First-principles data

1. GaCo₂YSr₂O₇ in No. 46: r2SCAN+U cell volume per atom 13.3 Å³ per atom
2. yttrium chromium iron silicide (YCrFeSi₂) in No. 119: DFT (r2SCAN) cell volume per atom 15.8 Å³ per atom
3. half-Heusler SnPtMg: DFT (r2SCAN) cell volume per atom 20.8 Å³ per atom
4. lithium chromium titanium oxide (Li₄Cr₃Ti₅O₁₆) in No. 8: r2SCAN+U cell volume per atom 10.0 Å³ per atom
5. Mn-Ni-Zn compound Mn₂Ni₄Zn₃ in No. 164: DFT (r2SCAN) cell volume per atom 12.0 Å³ per atom
6. La5AgSi2 in I4/mcm: DFT (r2SCAN) cell volume per atom 29.9 Å³ per atom
7. β-AlCo: DFT (r2SCAN) cell volume per atom 11.4 Å³ per atom
8. sodium ruthenium chloride (NaRuCl₆) in No. 166: r2SCAN+rVV10 cell volume per atom 27.8 Å³ per atom
9. zirconium platinum nitride (Zr₃PtN) in No. 63: DFT (r2SCAN) cell volume per atom 17.1 Å³ per atom
10. nickel silicide (NiSi₂) in No. 64: DFT (r2SCAN) cell volume per atom 12.6 Å³ per atom [observed: NiSi2 (Fm-3m): volume = 13.17 Å³/atom (diffraction)]
11. C₁₄H₁₀MnN₆O₄ in No. 9: r2SCAN+rVV10 cell volume per atom 11.3 Å³ per atom
12. Ca-Ag-Sn compound Ca₆Ag₅Sn in No. 71: DFT (r2SCAN) cell volume per atom 25.6 Å³ per atom
13. barium cadmium neptunium oxide (Ba₂CdNpO₆) in No. 14: DFT (r2SCAN) cell volume per atom 15.9 Å³ per atom
14. Y-Ga compound Y₂Ga in No. 59: DFT (r2SCAN) cell volume per atom 25.6 Å³ per atom
15. scandium platinum silicide (Sc₅Pt₉Si₇) in No. 174: DFT (r2SCAN) cell volume per atom 15.9 Å³ per atom
16. cesium americium oxide (Cs₂AmO₄) in No. 139: DFT (r2SCAN) cell volume per atom 20.4 Å³ per atom
17. Sc-Mn-Sn compound ScMnSn in No. 189: DFT (r2SCAN) cell volume per atom 20.5 Å³ per atom
18. niobium nickel germanide (NbNi₁₄Ge) in No. 123: DFT (r2SCAN) cell volume per atom 11.1 Å³ per atom
19. NpH4I5 in P1: r2SCAN+rVV10 cell volume per atom 30.9 Å³ per atom
20. potassium lead gallium telluride (KPbGaTe₃) in No. 63: r2SCAN+rVV10 cell volume per atom 34.6 Å³ per atom
21. Cs3Ag2VCl9 in P-3m1: r2SCAN+U+rVV10 cell volume per atom 26.8 Å³ per atom
22. europium magnesium neptunium oxide (Eu₂MgNpO₆) in No. 12: r2SCAN+U cell volume per atom 13.6 Å³ per atom
23. MgRhAuIn in P4mm: DFT (r2SCAN) cell volume per atom 17.0 Å³ per atom
24. Rb5NbS4Cl2 in Amm2: r2SCAN+rVV10 cell volume per atom 34.8 Å³ per atom
25. CaCo12O19 in P63/mmc: r2SCAN+U cell volume per atom 9.3 Å³ per atom
26. HfGa₂Br₄Cl₂ in No. 12: r2SCAN+rVV10 cell volume per atom 29.8 Å³ per atom
27. Yb₃O₄Br in No. 63: DFT (r2SCAN) cell volume per atom 16.4 Å³ per atom
28. yttrium manganese sulfide (YMn₄S₈) in No. 166: DFT (r2SCAN) cell volume per atom 21.0 Å³ per atom
29. La-Ag-Al compound La₆AgAl₂ in No. 71: DFT (r2SCAN) cell volume per atom 32.1 Å³ per atom
30. Mg12InGa3 in P4/mmm: DFT (r2SCAN) cell volume per atom 20.6 Å³ per atom
31. yttrium nickel phosphide (Y₂Ni₇P₄) in No. 31: DFT (r2SCAN) cell volume per atom 13.2 Å³ per atom
32. Sc8Ni2Ir in C2/m: DFT (r2SCAN) cell volume per atom 19.7 Å³ per atom